Computed values

| Crystal | Space group | System | experimental value | Theory | Remark | Result |
|---|---|---|---|---|---|---|
| graphite (C) | P63/mmc | sheet, 1 layer | C (graphene, P63/mmc): work function = 4.6 eV (monolayer) | rev-vdW-DF2 | doubtful | work function Φ 4.40 eV |
| ordered In0.4Al0.6As | R3m | - | - | PET-MAD-S 1.6+D3(BJ) (machine-learned potential) | - | G_VRH 33.02 GPa; polycrystalline Young's modulus (Hill) 84.67 GPa; single-crystal elastic constant C11 114.1 GPa; single-crystal elastic constant C12 42.81 GPa; single-crystal elastic constant C13 35.15 GPa; single-crystal elastic constant C33 129.0 GPa |
| Al4PAs2Sb | P3m1 | - | - | PET-MAD-S 1.6 (machine-learned potential) | - | G_VRH 36.61 GPa; polycrystalline Young's modulus (Hill) 92.66 GPa; single-crystal elastic constant C11 116.0 GPa; single-crystal elastic constant C12 44.89 GPa; single-crystal elastic constant C13 32.02 GPa; single-crystal elastic constant C33 143.9 GPa |
| half-Heusler TaFeSb(110) | F-43m | thickness t = 6.2 Å | bulk TaFeSb (F-43m): band gap = 0.53 eV (room-temperature FTIR reflectance) | r2SCAN | - | theoretical band gap 0.00 eV |
| zinc-blende gallium nitride(110) | F-43m | thickness t = 11.0 Å | - | SevenNet-0 (machine-learned potential) | - | γ_surf 1.58 J/m² |
| CuPt-ordered GaP0.5As0.5 | - | neutral interstitial Cu atom, 28-atom supercell | - | PBEsol | - | maximum atomic displacement in the host lattice 0.073 Å |
| InGaSc3AlN6 | Cm | - | - | LAK | doubtful: it includes the strain energy of another functional's geometry | formation energy referenced to the Cm phases of InGaAl4N6 and InGaSc4N6 55.17 meV per atom |
| HfTiC | R3m | - | - | PBEsol | - | formation energy -0.68 eV atom⁻¹ |
| zinc-blende indium phosphide(110) | - | thickness t = 12.6 Å | bulk InP (zinc blende, F-43m): band gap = 1.34 eV (300 K) | PBE0@PBE | - | theoretical direct band gap 2.264 eV |
| HfTiVN3 | P3m1 | - | - | r2SCAN | - | near-Fermi-level density of states (DOS, window half-width ≈ 0.4 eV) 0.512 states/eV per atom |
| Ba2TiZrO6 | Fm-3m | Sb substituting for Zr, 1 in 4 | - | PBEsol | doubtful | substitution energy 6.91 eV |
| tetradymite-type Sb2SeTe2 | - | two-dimensional crystal, 2-layer | bulk Sb2SeTe2 (R-3m): band gap = 0.34 eV (296 K, optical transmission) | PBE+D3(BJ) | - | theoretical direct band gap 0.426 eV |
| fcc titanium(111) | - | thickness t = 4.7 Å | Ti (phase not stated): mean surface energy = 1.7 J/m² (high temperature, printed temperature unit doubtful) | revPBE | doubtful: it includes the strain energy of another functional's geometry | γ_surf 1.71 J/m² |
| TiPtSiGe | Pmn21 | (100) surface, 7.3 Å film | - | LDA | - | work function Φ 4.62 eV |
| TaMoCo4 | F-43m | neutral Co vacancy, 24-atom cell | - | PBEsol | doubtful: the result may have an error that comes from the set-up or the analysis | mean radial displacement of the defect's first coordination shell (positive outward) -0.084 Å |
| TiSn3S8 | R-3m | neutral Sn vacancy, 24-atom simulation cell, with respect to the elemental phases | - | PBE | - | formation enthalpy 1.63 eV |
| ZnSiCS | - | (11-20)-oriented slab, with a thickness of about 8 Å, orientation given in the ordered crystal's own axes | - | HSE06@PBE | - | theoretical band gap 1.63 eV |
| KInS2 | R-3m | - | KInS2 (C2/c): volume = 27.91 Å³/atom (diffraction) | PBEsol | - | average volume per atom 23.5 A^3/atom |
| Ba2SnO4 | - | (001) film, about 13 Å thick, with Pb for the outermost Ba | - | LDA | doubtful | out-of-plane distance between the outermost atoms 10.53 Å |
| MoSiC2 | R3m | - | - | PET-OMAD-S (machine-learned potential) | - | single-crystal elastic constant C44 66.05 GPa |
| Th3Rh3AlGa2 | Amm2 | - | - | r2SCAN+rVV10 | doubtful: it includes the strain energy of another functional's geometry | formation energy referenced to the P-62m phases of ThRhAl and ThRhGa -2.971 meV per atom |
| HfZrSnSe6 | P3m1 | As at the Se position (site 6 of 6), on 1 of 24 sublattice sites | - | PET-OMat-S+D3(BJ) (machine-learned potential) | - | substitution energy 2.06 eV |
| BaFe2OS2 | Pmmn | (100) surface, 3.8 Å film | - | PBEsol | - | γ_surf 0.50 J/m² |
| Sn3V2O8 | C2 | two-dimensional crystal, 3-layer | - | rev-vdW-DF2 | - | E_vac − E_CBM 3.73 eV |